Calculated properties

When Pd₇Co (#139) is calculated with PET-OMat-S (machine-learned potential), the G_VRH is 53.10 GPa, the isotropic Young's modulus in the Voigt–Reuss–Hill (VRH) scheme is 143.1 GPa, the C11 is 194.5 GPa, the C12 is 136.2 GPa, the C13 is 138.1 GPa and the C33 is 194.5 GPa. We ran revTPSS on AlBN₂ (#25) and found that its m_h* (harmonic average over directions) is 1.631 m₀. When FeRuP₄ (#10) ((001)-plane biaxial strain: +2%) is calculated with B1WC, the theoretical band gap is 1.19 eV. In the lab, unstrained Ga2PAs (alloy, F-43m) shows a band gap of 2.0 eV (300 K). We ran r2SCAN+rVV10 on CuAu-ordered Ga2PAs (P-4m2) (+1% biaxial strain in the (001) plane) and found that its theoretical band gap is 1.44 eV.